First-principles data

r²SCAN gives the trigonal V4Zn2C3(0001) surface [P-3m1, #164] a γ_surf of 0.86 J/m2.
r2SCAN+rVV10 gives BiInS2 [P21/m] a surface energy of the most stable facet and termination of 0.38 J/m2 and a work function Φ for the most stable facet and termination of 4.69 eV.
r2SCAN+rVV10 gives tetragonal Ca5Te3 [P4/nmm, #129] an enthalpy of formation of -1.40 eV/atom.
r2SCAN+U predicts that the (310) surface of Hf2TiO6 [Pbcn] has a γ_surf of 1.49 J/m2.
r2SCAN+U gives orthorhombic Ti4W6O25 [Cmc2_1, #36] a mean atomic volume of 17.0 A^3/atom.
r²SCAN predicts that cubic Yb3Al2Si3O12 [Ia-3d, #230] has a mean atomic volume of 10.6 A^3/atom.
r2SCAN+rVV10 gives rhombohedral MoSb2O6(SO4)2 [R-3, #148] a net magnetic moment μ of 0.00 Bohr magnetons per atom.
HSE gives monoclinic Sr4GeTe2 [Cc, #9] a calculated band gap E_g of 1.25 eV.
r2SCAN+rVV10 gives trigonal Dy3CdO2(BH4)2Br4F [P3, #143] a mean atomic volume of 14.5 A^3/atom.
r2SCAN+D4 gives WTe2SO12 [P-1] an enthalpy of formation of -1.34 eV/atom.
r²SCAN predicts that tetragonal Fe2AlB2 [I4_1/amd, #141] has a net magnetic moment μ of 0.60 Bohr magnetons per atom. Measurements on FeAl0.5B (alloy, Cmmm) find a saturation moment per atom of 0.476 μB (2 K, SQUID saturation magnetization).
r2SCAN+rVV10 predicts that orthorhombic sodium sulfate [Fddd, #70] has a calculated band gap E_g of 6.01 eV.